First-principles data

zincblende BP by DFT (LDA) -> calculated smallest direct gap 3.470 eV [lab value: BP (F-43m): smallest direct gap 4.25 eV (film, photo- and electroreflectance)]
hexagonal WSTe (space group P-6m2), neutral Te-on-W antisite defect (next to 6 S), supercell size: 24 atoms, reference: pure elements by PBE+D3(BJ) -> formation energy 4.5 eV
hexagonal BN (space group P-6m2), two-dimensional (2D) nanosheet, 3-layer by r²SCAN+rVV10 -> cleavage energy 0.4 J/m²
tetragonal Ni$_{3}$S$_{4}$ (space group I4$_{1}$/amd), neutral missing Ni atom (4-fold site), periodic cell with 28 atoms by DFT (LDA) -> density of states within about 0.4 eV of the Fermi level 0.598 states/eV per atom
pyrite CuS$_{2}$, neutral missing Cu atom, supercell of 24 atoms, under sulfur-rich conditions by DFT-PBEsol -> formation energy 0.2 eV
monoclinic Al$_{3}$GaB$_{2}$AsP$_{5}$ (space group Cm) by PBE+D3(BJ)+SOC (remark: doubtful: it includes the strain energy of another functional's geometry) -> energy of mixing from GaAl3B2P6 and GaAl3B2As6 in the Cm structure -6.317 meV/atom
Bi2Sb2Se3Te3 (space group Cm), Pb substituting for Bi (next to 6 Se), 1 in 6 by DFT (LDA) (remark: doubtful: the k-points may have missed a band edge, or a crossing of bands) -> calculated widest gap near the Fermi level 0.284 eV, calculated gap between filled and empty levels 0.000 eV
LaTeCl (space group Pnma) by DFT-r2SCAN -> calculated widest gap near the Fermi level 1.244 eV, calculated gap between filled and empty levels 1.244 eV
orthorhombic Zr$_{2}$TiHfO$_{8}$ (space group C222), neutral interstitial Ti, supercell size: 36 atoms, reference: pure elements by DFT (LDA) (remark: doubtful: it includes the strain energy of another functional's geometry) -> formation energy 0.4 eV
(0001) trigonal Te surface (space group P3$_{1}$21), thickness t = 9.9 Å by DFT-r2SCAN -> surface energy 0.4 J/m²
rutile-type ZrO$_{2}$, substitutional F impurity at the O site, 12.5% F doping, +1% biaxial strain in the (001) plane by DFT-PBEsol (remark: doubtful: the moment doesn't fit the electron count, so bands are partly filled on this k-mesh) -> net spin moment of the cell 0.825 μB, largest spin moment on one atom 0.250 μB
trigonal SnGe$_{5}$ (space group P3m1), substitutional In impurity at the Sn site, 1-in-4 replacement by DFT-PBE -> density of states within about 0.4 eV of the Fermi level 0.123 states/eV per atom
(010) monoclinic AlSc$_{3}$Y$_{2}$N$_{6}$ surface (space group C2/m), thickness t = 4.9 Å by DFT-r2SCAN -> ionization potential 2.8 eV
(11-20) rhombohedral NbLiO$_{3}$ surface (space group R3c), thickness t = 10.4 Å by DFT-PBE -> mean distance to the nearest neighbour 1.884 Å, distance between the film's outermost nuclei 9.801 Å, shortest distance between two atoms 1.778 Å
GeSi3 (space group Pmc21), Sb substituting for Ge, 1 in 8 by DFT (LDA) -> calculated gap between filled and empty levels 0.000 eV
(001) rocksalt ZrC surface (space group Fm-3m), thickness t = 18.8 Å by optB88-vdW -> calculated band gap 0.0 eV
(110) B2 IrY surface (space group Pm-3m), thickness t = 4.8 Å by DFT (LDA) (remark: doubtful) -> density of states within about 0.2 eV of the Fermi level 0.391 states/eV per atom
orthorhombic MoTaWNb$_{2}$ (space group Amm2) by PET-OMat-S (machine-learned potential) -> shear modulus (Hill average) 57.00 GPa, Young's modulus (Hill average) 156.8 GPa, highest zone-centre vibration of the computed cell 244.3 cm⁻¹, energy of mixing from Nb2WMo2 and Nb2WTa2 in the Fmm2 structure -59.1 meV/atom, Poisson's ratio (Hill average) 0.376, longitudinal speed of sound in a polycrystal 4.798 km/s
orthorhombic TiLaSi$_{2}$ (space group Pmc2$_{1}$) by DFT-PBE -> volume 21 Å³ per atom
tetragonal ZrHfSi$_{2}$O$_{8}$ (space group I-4m2), neutral Zr-on-Si antisite defect (site 1 of 2), supercell size: 36 atoms, reference: pure elements by RPBE (remark: doubtful: it includes the strain energy of another functional's geometry) -> formation energy 1.2 eV
rhombohedral Al$_{3}$GaO$_{6}$ (space group R3), neutral missing Al atom (site 3 of 3), periodic cell with 40 atoms by DFT-PBE -> calculated widest gap near the Fermi level 4.473 eV, calculated gap between filled and empty levels 0.000 eV [lab value: Al3GaO6 (alloy, R-3c): band gap 7.88 eV (film, XPS energy-loss onset)]
(100) monoclinic OsSbSe surface (space group P2$_{1}$/c), thickness t = 11.7 Å by DFT-PBEsol -> electron affinity 4.6 eV
Co2GaAl2 (space group P3m1), (11-20) surface, 8.0 Å film by SevenNet-0 (machine-learned potential) -> surface energy 1.5 J/m²
LaY2LuO6 (space group P3m1), (11-20) surface, 3.7 Å film by RPBE -> electron affinity 0.9 eV